Simulation summary

C15 Laves phase CeIr₂ by optB88-vdW => cell volume per atom 18.5 Å3/atom
aluminum by BEEF-vdW => cell volume per atom 16.3 Å3/atom [experiment: volume 16.41 Å³/atom (diffraction)]
A15 Mo₃Ga [Pm3̄n] by vdW-DF-cx => cell volume per atom 14.9 Å3/atom [experiment: volume 15.06 Å³/atom (65 K, diffraction)]
Heusler Co₂VGa by DFT (PBE) => cell volume per atom 12.0 Å3/atom [experiment: volume 12.08 Å³/atom (diffraction)]
ruthenium diselenide [Pa3̄] by vdW-DF-cx => cell volume per atom 17.5 Å3/atom [experiment: volume 17.41 Å³/atom (diffraction)]
AgAsSe₂ [R3̄m] by optB86b-vdW => cell volume per atom 21.3 Å3/atom [experiment: volume 22.54 Å³/atom (diffraction)]
Na3Li(SO4)2·6H2O [R3c] by LAK => cell volume per atom 9.3 Å3/atom
CsAg₅Te₃ [P4₂/mnm] by optB86b-vdW => cell volume per atom 27.0 Å3/atom [experiment: volume 27.51 Å³/atom (diffraction)]
Hf₃Ge₂ [P4/mbm] by AM05 => cell volume per atom 18.3 Å3/atom
Na₃WO₄Cl [P4/nmm] by r2SCAN meta-GGA => cell volume per atom 16.6 Å3/atom [experiment: volume 16.83 Å³/atom (293 K, diffraction)]
cobalt carbonate [R3̄c] by vdW-DF2 => cell volume per atom 10.0 Å3/atom [experiment: volume 9.37 Å³/atom (diffraction)]
LaNi [Cmcm] by DFT (PBEsol) => cell volume per atom 21.7 Å3/atom
cassiterite (tin dioxide) by BLYP => cell volume per atom 13.0 Å3/atom [experiment: volume 11.91 Å³/atom (diffraction)]
beta-iron(II) sulfate by revTPSS => cell volume per atom 12.0 Å3/atom [experiment: volume 11.81 Å³/atom (293 K, diffraction)]
Fe₃Al₂Si₄ [Cmcm] by optB86b-vdW => cell volume per atom 12.4 Å3/atom [experiment: volume 12.81 Å³/atom (293 K, diffraction)]
minium (lead(II,IV) oxide) by HSE06 hybrid DFT => cell volume per atom 18.9 Å3/atom [experiment: volume 18.20 Å³/atom (293 K, diffraction)]
α-beryllium oxide by DFT (PBE) => cell volume per atom 7.0 Å3/atom [experiment: volume 6.90 Å³/atom (diffraction)]
CaMgSi [Pnma] by HSE06 hybrid DFT => cell volume per atom 22.8 Å3/atom [experiment: volume 22.93 Å³/atom (296 K, diffraction)]
C14 TiMn₂ by r2SCAN0 => cell volume per atom 17.8 Å3/atom [experiment: volume 13.27 Å³/atom (diffraction)]
body-centered cubic vanadium by DFT-LDA => cell volume per atom 12.5 Å3/atom [experiment: volume 13.85 Å³/atom (300 K, diffraction)]
tetragonal trinickel phosphide by r2SCAN, at 300 K with vibrations => cell volume per atom 10.8 Å3/atom [experiment: volume 10.98 Å³/atom (diffraction)]
alpha-beryllium bromide by rVV10 => cell volume per atom 26.3 Å3/atom [experiment: volume 26.77 Å³/atom (diffraction)]
lanthanum hexaboride [Pm3̄m] by MS2 => cell volume per atom 10.1 Å3/atom [experiment: volume 10.26 Å³/atom (diffraction)]
gamma′-trinickel aluminide by HSE06+D3 => cell volume per atom 10.6 Å3/atom
α-thorium dicarbide [C2/c] by PET-OMat (a learned potential that was trained on PBE), at its own relaxed structure and not DFT's => cell volume per atom 15.7 Å3/atom [experiment: volume 14.69 Å³/atom (diffraction)]
NaCl-type sodium iodide by revPBE+D3 => cell volume per atom 31.9 Å3/atom [experiment: volume 33.90 Å³/atom (diffraction)]
monticellite (calcium magnesium orthosilicate) by AM05 => cell volume per atom 12.2 Å3/atom [experiment: volume 12.20 Å³/atom (diffraction)]
orthorhombic copper monotelluride by MS2 => cell volume per atom 22.7 Å3/atom [experiment: volume 22.45 Å³/atom (diffraction)]
K₃SmGa₃B₁₂S₁₂I [P6₃22] by DFT (PBEsol) => cell volume per atom 20.7 Å3/atom [experiment: volume 21.05 Å³/atom (293 K, diffraction)]
CsDyZnTe3 [Cmcm] by HSE06+D3 => cell volume per atom 33.5 Å3/atom [experiment: volume 35.46 Å³/atom (153 K, diffraction)]
cubic SrTiO3 [Pm-3m] by r2SCAN meta-GGA => cell volume per atom 11.9 Å3/atom [experiment: volume 11.91 Å³/atom (diffraction)]
α-Al2O3 [R-3c] by HSE06 hybrid DFT => cell volume per atom 8.5 Å3/atom [experiment: volume 8.53 Å³/atom (diffraction)]